First-principles data

Q: What does r²SCAN+rVV10 give for Ti₃VS₄Te₄ [P3m1]?
A: The volume is 23.4 Å³/atom.

Q: What does DFT-PBEsol give for Be6CdHgTe8 [F-43m]?
A: The hole mass (harmonic mean over directions) is 0.273 m_e, the shear modulus (Hill average) is 28.33 GPa, the Young's modulus (Hill average) is 72.52 GPa, the elastic constant C11 is 82.46 GPa and the elastic constant C12 is 41.26 GPa.

Task: estimate the DFT-HSE06 result for ZnCu₂Sr₂O₂S₂ [I4/mmm].
Answer: formation energy -1.59 eV/atom

Experimentally, unstrained In2S3 (beta, tetragonal, I41/amd) has a band gap of 2.0 eV (single crystal, optical absorption).
Q: What does DFT-r2SCAN give for indium(III) sulfide [Cc] (-3% [010] uniaxial strain)?
A: The calculated band gap is 2.13 eV.

Task: estimate the HSE06+D3(BJ) result for CaS₂C₂O₆F₆ [R3̄] (+2.4% biaxial strain in (0001), no Poisson relaxation).
Answer: calculated band gap 8.51 eV

Q: What does DFT-HSE06 give for W₂Ca₃N₆ [I4/mmm] ((001) in-plane biaxial strain of +2%)?
A: The density of states within about 0.4 eV of the Fermi level is 0.049 states/eV per atom.

Task: estimate the r²SCAN+rVV10 result for rhombohedral aluminium carbide.
Answer: electron effective mass 0.35 m_e

Task: estimate the PET-OMat-S (machine-learned potential) result for Na2CrO4 [R-3] (-1% biaxial strain in the (0001) plane).
Answer: energy relative to the unstrained cell 0.383 meV/atom and mean in-plane stress, positive in tension -0.412 GPa